First-principles data

formula & symmetry & case & measured & method & result \\
\hline
hexagonal HgKAs & P6$_{3}$/mmc & - & volume = 29.24 Å³/atom (diffraction) & DFT (PBEsol) & mean atomic volume 29.4 Å3/atom \\
orthorhombic ordered Ge$_{0.5}$Si$_{0.5}$O$_{2}$ & Pmmm & Fe atom occupying a Ge lattice site (Fe$_{\mathrm{Ge}}$) (site 1 of 2), doped with 25% iron & - & DFT (PBEsol) & a-axis lattice constant 2.789 Å; cell parameter along the b axis 6.065 Å; length of lattice vector c 6.078 Å; average distance from the impurity site to the 6 nearest atoms 1.846 Å; relative variation of the volume per atom -0.898 % \\